KAgO2 (space group C2/c), +0.5% biaxial strain in the (001) plane
functional: AM05
computed band gap: 1.24 eV

Al5P3NSb (space group R3m)
functional: r2SCAN+SOC
energy of formation: -0.50 eV/atom

AcLaTl2Se2S2 (space group P2/m), +0.75% shear strain between [010] and [100]
functional: DFT-r2SCAN
mean distance to the nearest neighbour: 3.051 Å
shortest distance from Ac to its first shell of neighbours: 3.000 Å
longest distance from Ac to its first shell of neighbours: 3.108 Å

ordered Cs₁.₅Li₁.₅P (space group R3̄m), with the lattice vectors of Cs₃Li₃As₂
functional: DFT-r2SCAN
lowest optical phonon at the zone centre (negative if imaginary): 29.40 cm⁻¹

CdSiBi₂ (space group I4̄2d)
functional: OFR2
volume: 33.0 Å³/atom

SrY₂Al₉ (space group R3̄m)
functional: DFT-r2SCAN
resistivity from phonons at 300 K (in the basal plane): 27.22 μΩ cm
resistivity from phonons at 300 K (along c): 31.59 μΩ cm
electron-phonon coupling constant λ: 0.314
electrons' mean free path at 300 K: 8.232 nm

BaAu₂Ni (space group R3̄m)
functional: DFT-PBEsol
density of states within about 0.2 eV of the Fermi level: 0.677 states/eV per atom
mean Fermi velocity: 4.084 10⁵ m/s
shear modulus (Hill average): 26.61 GPa
Young's modulus (Hill average): 70.17 GPa
elastic constant C11: 131.9 GPa
elastic constant C12: 50.82 GPa

ordered Si₀.₅Sn₀.₂₅Ge₀.₂₅ (space group Cc), under uniaxial strain of -2% in the [001] direction
functional: LAK
computed band gap: 0.80 eV

ZrTiCl5F (space group I4mm)
functional: DFT-r2SCAN
remark: not the ground state
volume: 27.7 Å³/atom

B₅PAsSb₃ (space group R3m)
functional: DFT-PBEsol
lowest optical phonon at the zone centre (negative if imaginary): 69.56 cm⁻¹

Zr2Ta2C3Si (space group Imm2)
functional: DFT-PBEsol
elastic Debye temperature: 532.5 K

L12-ordered CoPt₃, shear strain of +1.2% between the [110] and [001] directions
functional: TPSS
net moment: 0.73 μB/atom
expt.: unstrained Co0.25Pt0.75 (Pm-3m): saturation moment per atom 0.7 μB

LaMo₂Si₂C (space group P4/mmm)
functional: DFT-PBEsol
energy of formation: -0.55 eV/atom

Rh₃Pt₃Au₂Zn₄ (space group I4/mmm), under uniaxial strain of -2.4% in the [001] direction
functional: r2SCAN+SOC
density of states within about 0.4 eV of the Fermi level: 0.650 states/eV per atom

TiP-type zirconium monoarsenide, P = 10 GPa
functional: optPBE-vdW
density of states within about 0.2 eV of the Fermi level: 0.300 states/eV per atom

silicon(IV) oxide (space group Cc), (010)-plane biaxial strain: +1.6%
functional: r2SCAN+D4
lowest optical phonon at the zone centre (negative if imaginary): 44.89 cm⁻¹
mean electronic relative permittivity: 2.138
long-wavelength refractive index (mean over directions): 1.462
expt.: unstrained SiO2 (amorphous): electronic permittivity 2.25; unstrained SiO2 (tridymite, Cc): refractive index 1.47 (at 589 nm, average over directions)